## orthorhombic InGaAsSb in Pmm2, No. 25
MACE-MPA-0 (machine-learned potential) results
volume: 29.8 Å³/atom

## hexagonal Ca2Sc2CAs2 in P-6m2, No. 187, under uniaxial strain of +3.6% in the [0001] direction, other dimensions fixed
PET-MAD-S 1.6 (machine-learned potential) results
remark: without LO-TO splitting
top optical phonon: 378 cm-1

## tetragonal Sr2Mn2GeO7 in P-421m, No. 113
PBE+U results
volume: 15.5 Å³/atom

## rhombohedral LiHNb2O6 in R3, No. 146, under an applied pressure of 3 GPa
DFT-PBE results
hole mass (harmonic mean over directions): 1.698 m_e

## gamma-cuprous chloride
DFT-PBE results
remark: without LO-TO splitting
top optical phonon: 133 cm-1
experiment: highest zone-centre phonon 173 cm⁻¹ (single crystal, 80 K, Raman)

## cubic Cs3GaCl6 in Fm-3m, No. 225
PBE+D3(BJ) results
volume: 35.2 Å³/atom

## hexagonal MoSeTe in P-6m2, No. 187, (0001) plane strained biaxially by +1.5%
DFT (r2SCAN) results
hole mass (harmonic mean over directions): 0.851 m_e

## In2Al2N3Sb in P3m1, -3% biaxial strain in the (0001) plane, other dimensions held
r2SCAN+D3(BJ) results
density of states within about 0.2 eV of the Fermi level: 0.113 states/eV per atom
energy relative to the unstrained cell: 29.71 meV/atom
mean in-plane stress, positive in tension: -10.17 GPa

## hexagonal NbMoS4 in P-6m2, No. 187
r2SCAN+SOC results
calculated band gap: 0.00 eV

## monoclinic SnSi5 in P21/m, No. 11, (001) plane strained biaxially by +2%
GFN1-xTB (tight binding) results
energy relative to the unstrained cell: 8.520 meV/atom
mean in-plane stress, positive in tension: 2.866 GPa

## monoclinic scandium orthotantalate in C2/c, No. 15
MACE-MPA-0 (machine-learned potential) results
volume: 11.4 Å³/atom

## orthorhombic ordered PbS0.75Se0.25 in Cmmm, No. 65, (001) plane strained biaxially by +3%
DFT-PBE results
volume: 28.9 Å³/atom

## Sn3CdO4, isolated sheet, using the Sn3ZnO4 cell parameters
HSE06@PBE results
calculated band gap: 2.22 eV

## rhombohedral Cd3Tl in R-3m, No. 166
MACE-MPA-0 (machine-learned potential) results
energy of formation: 0.04 eV/atom

## HfTiSi2 in Pmmm
DFT-PBEsol results
energy of formation: -0.56 eV/atom

## tetragonal KLaHf2O6 in P4/mmm, No. 123, under an applied pressure of 1.5 GPa
r2SCAN+D3(BJ)-ATM results
remark: without LO-TO splitting
top optical phonon: 799 cm-1

## beta-H2NiO2
PBE+D2 results
largest spin moment on one atom: 1.601 μB
experiment: ordered moment 2 μB (beta, brucite type, powder, for Ni, neutron diffraction)

## hexagonal MoSSe in P-6m2, No. 187
PBE+D3(BJ) results
density: 6.206 g/cm³
mean distance to the nearest neighbour: 2.464 Å
lattice constant a: 3.211 Å
lattice constant c: 12.41 Å
mean distance from the Mo site to its 6 nearest neighbours: 2.464 Å

## SnGe in P2/c
LDA+SOC results
remark: doubtful: it includes the strain energy of another functional's geometry
energy of formation: 0.10 eV/atom

## V2MnCoAs2 in R3m, -3% biaxial strain in the (11-20) plane
PET-OMat-S (machine-learned potential) results
remark: without LO-TO splitting
top optical phonon: 351 cm-1

## AlB2-type TaB2 in P6/mmm, at 6 GPa
DFT-PBEsol results
volume: 8.9 Å³/atom
experiment: TaB2 (P6/mmm) at ambient pressure: volume 8.98 Å³/atom (diffraction)

## tetragonal MnFe7N2 in P4/mmm, No. 123
vdW-DF-cx results
net moment: 2.00 μB/atom

## cubic AlCu in Pm-3m, No. 221, under an applied pressure of 6 GPa
DFT-PBE results
volume: 12.8 Å³/atom
experiment: AlCu (C2/m) at ambient pressure: volume 14.03 Å³/atom (diffraction)

## tetragonal BaSr2Ru3O9 in P4/mmm, No. 123, (100) plane strained biaxially by -1%
DFT-PBEsol results
lattice constant c: 11.71 Å
density: 6.980 g/cm³
mean distance to the nearest neighbour: 2.110 Å
shortest distance from Sr to its first shell of neighbours: 2.707 Å
longest distance from Sr to its first shell of neighbours: 2.778 Å
strain normal to the (100) plane: 0.911 %

## tetragonal MnFePt6 in P4/mmm, No. 123
DFT-PBEsol results
net moment: 1.07 μB/atom

## orthorhombic BaSrHfTiO6 in Pmmm, No. 47, (100) plane strained biaxially by -2%
DFT-PBEsol results
longest distance from Ba to its first shell of neighbours: 2.861 Å
strain normal to the (100) plane: 1.147 %

## trirutile magnesium ditantalate
DFT-PBEsol results
lattice constant a: 4.728 Å
lattice constant c: 9.181 Å
density: 7.802 g/cm³
mean distance to the nearest neighbour: 1.991 Å
shortest distance from Ta to its first shell of neighbours: 1.975 Å
longest distance from Ta to its first shell of neighbours: 1.997 Å
experiment: a = 4.71, c = 9.2 Å (tetragonal, FeTa2O6 type)

## rhombohedral GeBiSbTe4 in R3m, No. 160
DFT (LDA) results
remark: doubtful: the gap is so narrow that the bands may be crossed or inverted
calculated smallest direct gap: 0.120 eV
experiment: GeBiSbTe4 (trigonal, R-3m): band gap 0.2 eV

## rock-salt TaC in Fm-3m
AM05 results
elastic constant C44: 183.6 GPa
Poisson's ratio (Hill average): 0.225
longitudinal speed of sound in a polycrystal: 6.700 km/s
transverse speed of sound in a polycrystal: 3.991 km/s
elastic Debye temperature: 592.9 K
experiment: C44 153 GPa (B1, single crystal, ultrasonics), Poisson's ratio 0.24 (298 K), Debye temperature 489 K (calorimetric, computed per mole of metal atoms only, low-temperature specific heat)

## WMoS4 in P-6m2, +5.4% shear strain between [1-100] and [0001]
PBE+D3(BJ) results
hole mass (harmonic mean over directions): 0.672 m_e
energy relative to the unstrained cell: 3.051 meV/atom
shear stress: 0.857 GPa

## cubic Cr4C3N in Pm-3m, No. 221
r2SCAN+rVV10 results
remark: not the ground state
net moment: 0.99 μB/atom

## cubic Ca3TaO4 in Pm-3m, No. 221
DFT (r2SCAN) results
energy of formation: -2.55 eV/atom